Computed values

Compound, Symmetry, Case, Theory, Result, measured
cubic Al₂Er, "Fd3̄m, cubic", -, GGA-PBE, lattice constant a 7.878 Å; density 6.011 g/cm³; mean distance to the nearest neighbour 2.946 Å, "a = 7.795 Å (powder), density = 6.203 g/cm³ (X-ray density)"
trigonal AlCWZr, "P3̄m1, trigonal", P3m1 order with 17% unlike pairs, GGA-PBEsol, density of states within about 0.4 eV of the Fermi level 0.383 states/eV per atom; energy relative to the P-6m2 order 3.152 meV/atom, -